Calculated properties

β-zinc diphosphide [P2₁/c], substitutional Pd on the P site (site 1 of 4), 1 in every 32 substituted
functional: HSE06
calculated maximum gap around the Fermi energy: 0.800 eV
calculated ε(lowest unoccupied) − ε(highest occupied): 0.800 eV
total spin moment m_s of the cell: 1 Bohr magnetons
maximum local spin moment: 0.210 Bohr magnetons
experiment: undoped ZnP2 (beta, monoclinic, P21/c): band gap = 1.6 eV (exciton optical spectroscopy)

C-type yttrium oxide, substitutional Au on the Y site (site 1 of 2), 1 in every 16 substituted
functional: HSE06
remark: doubtful
calculated maximum gap around the Fermi energy: 2.261 eV
experiment: undoped Y2O3 (cubic, Ia-3): band gap = 5.6 eV

InAl₅P₆ [C222], neutral In self-interstitial, cell size N_atoms = 24
functional: PBEsol
calculated maximum gap around the Fermi energy: 0.401 eV
calculated ε(lowest unoccupied) − ε(highest occupied): 0.000 eV

In3Al3P5As [Pmm2]
functional: MN15
calculated maximum gap around the Fermi energy: 2.998 eV
calculated ε(lowest unoccupied) − ε(highest occupied): 2.998 eV

LiZrCoGe [F4̄3m], neutral Ge antisite on the Li site, cell size N_atoms = 32
functional: r2SCAN
calculated maximum gap around the Fermi energy: 0.394 eV
calculated ε(lowest unoccupied) − ε(highest occupied): 0.000 eV

half-Heusler ZrPdGe [F4̄3m], substitutional Cu on the Pd site, 1 in every 16 substituted
functional: HSE06
calculated maximum gap around the Fermi energy: 0.705 eV
calculated ε(lowest unoccupied) − ε(highest occupied): 0.000 eV

Fr2TlTaO4 [Imm2], S substituting for O (5-fold site), 6.25% S
functional: HSE06
calculated maximum gap around the Fermi energy: 4.571 eV
calculated ε(lowest unoccupied) − ε(highest occupied): 4.571 eV

half-Heusler TiPtGe [F-43m], Be substituting for Pt, 1 in 8
functional: HSE06
calculated maximum gap around the Fermi energy: 0.639 eV
calculated ε(lowest unoccupied) − ε(highest occupied): 0.419 eV
total spin moment m_s of the cell: 2 Bohr magnetons
maximum local spin moment: 0.305 Bohr magnetons

BeCdGe₂P₄ [I4̄]
functional: PBEsol
calculated maximum gap around the Fermi energy: 0.887 eV
calculated ε(lowest unoccupied) − ε(highest occupied): 0.887 eV

Cs₄In₂S₅ [P1̄], substitutional Tl on the Cs site (4-fold site), 1 in every 16 substituted
functional: HSE06
calculated maximum gap around the Fermi energy: 3.208 eV
calculated ε(lowest unoccupied) − ε(highest occupied): 3.208 eV

MgZn6Te7 [R3m]
functional: HSE06
calculated maximum gap around the Fermi energy: 2.241 eV
calculated ε(lowest unoccupied) − ε(highest occupied): 2.241 eV

AuAsO₄ [I4̄]
functional: r2SCAN+rVV10
calculated maximum gap around the Fermi energy: 2.425 eV
calculated ε(lowest unoccupied) − ε(highest occupied): 2.425 eV

In₂S₃ (indium sulfide) [R3̄c], substitutional Cu on the In site, 1 in every 12 substituted
functional: HSE06
remark: doubtful
calculated maximum gap around the Fermi energy: 0.873 eV
experiment: undoped In2S3 (β, I41/amd): band gap = 2.1 eV (indirect)

Cd₅ZnS₃Se₃ [R3]
functional: DD-r2SCANH
calculated maximum gap around the Fermi energy: 2.189 eV
calculated ε(lowest unoccupied) − ε(highest occupied): 2.189 eV

In₃Ga₅P₅As₃ [Pmm2], neutral As antisite on the In site (next to 4 P), cell size N_atoms = 32
functional: r2SCAN
calculated maximum gap around the Fermi energy: 0.386 eV
calculated ε(lowest unoccupied) − ε(highest occupied): 0.386 eV

Pb₄S₃Se [P2/m], neutral S monovacancy (site 2 of 3), cell size N_atoms = 32
functional: HSE06
calculated maximum gap around the Fermi energy: 0.286 eV
calculated ε(lowest unoccupied) − ε(highest occupied): 0.286 eV

beta-BeH₂O₂
functional: MS-B86bl
calculated maximum gap around the Fermi energy: 6.345 eV
calculated ε(lowest unoccupied) − ε(highest occupied): 6.345 eV

Ga7AlSe7S [P3m1], Ge substituting for Ga (site 4 of 7), 1 in 21
functional: HSE06+D3(BJ)
remark: doubtful
calculated maximum gap around the Fermi energy: 0.668 eV
total spin moment m_s of the cell: 1 Bohr magnetons

cadmium germanium phosphide chalcopyrite, substitutional Sn on the Ge site, 1 in every 8 substituted
functional: mBJ
calculated maximum gap around the Fermi energy: 1.659 eV
calculated ε(lowest unoccupied) − ε(highest occupied): 1.659 eV
experiment: undoped CdGeP2 (I-42d): band gap = 1.8 eV

CsRbTe [F4̄3m], neutral Te monovacancy, cell size N_atoms = 24
functional: HSE06
calculated maximum gap around the Fermi energy: 1.619 eV
calculated ε(lowest unoccupied) − ε(highest occupied): 0.901 eV

Ba4Sn3O10 [I4/mmm], Bi substituting for Sn (site 1 of 2), 1 in 6
functional: PBEsol
remark: doubtful
calculated maximum gap around the Fermi energy: 0.657 eV

BiCrS3 [P-1], Ti substituting for Bi, 1 in 6
functional: rVV10
remark: doubtful
calculated maximum gap around the Fermi energy: 0.317 eV

Cs₂CaCd₂Te₄ [C2/m], neutral Te monovacancy (3-fold site), cell size N_atoms = 36
functional: DSH
calculated maximum gap around the Fermi energy: 2.470 eV
calculated ε(lowest unoccupied) − ε(highest occupied): 2.470 eV

MnWO₄ (manganese tungstate) [Cmcm], neutral W monovacancy, cell size N_atoms = 36
functional: optPBE-vdW
remark: not the ground state; doubtful
calculated maximum gap around the Fermi energy: 0.732 eV
calculated ε(lowest unoccupied) − ε(highest occupied): 0.267 eV

Li₃TaO₄ (lithium orthotantalate) [P2/c], substitutional Zn on the Li site (site 3 of 3), 1 in every 12 substituted
functional: HSE06
calculated maximum gap around the Fermi energy: 4.684 eV
calculated ε(lowest unoccupied) − ε(highest occupied): 0.262 eV
total spin moment m_s of the cell: 1 Bohr magnetons
maximum local spin moment: 0.224 Bohr magnetons
experiment: undoped Li3TaO4 (alloy, Fm-3m): band gap = 4.65 eV

SrSn₂Se₃ [C2/m]
functional: HSE06
calculated maximum gap around the Fermi energy: 0.976 eV
calculated ε(lowest unoccupied) − ε(highest occupied): 0.976 eV

Cu₂MnSiS₄ [Pmn2₁], substitutional Te on the S site (site 2 of 3), 1 in every 16 substituted
functional: HSE06
calculated maximum gap around the Fermi energy: 2.288 eV
calculated ε(lowest unoccupied) − ε(highest occupied): 2.288 eV
total spin moment m_s of the cell: 20 Bohr magnetons
maximum local spin moment: 4.483 Bohr magnetons

stannite-type Cu₂ZnSiTe₄, substitutional As on the Te site, 1 in every 16 substituted
functional: r2SCAN
calculated maximum gap around the Fermi energy: 0.430 eV
calculated ε(lowest unoccupied) − ε(highest occupied): 0.000 eV
experiment: undoped Cu2ZnSiTe4 (tetragonal, I-42m): band gap = 1.47 eV

K₃Ag₃Sb₂ [R3̄m]
functional: HISS+SOC
calculated maximum gap around the Fermi energy: 1.835 eV
calculated ε(lowest unoccupied) − ε(highest occupied): 1.835 eV

ZnO [Pm-3n]
functional: AM05
calculated maximum gap around the Fermi energy: 1.364 eV
calculated ε(lowest unoccupied) − ε(highest occupied): 1.364 eV
experiment: ZnO (hexagonal): band gap = 3.2 eV (300 K, direct)

ScBiSb₂Te₆ [R3m]
functional: HSE06+D3(BJ)
calculated maximum gap around the Fermi energy: 0.585 eV
calculated ε(lowest unoccupied) − ε(highest occupied): 0.585 eV

In2Ga5Sb7 [P1], neutral Ga vacancy (site 5 of 5), 28-atom cell
functional: r2SCAN
calculated maximum gap around the Fermi energy: 0.275 eV
calculated ε(lowest unoccupied) − ε(highest occupied): 0.000 eV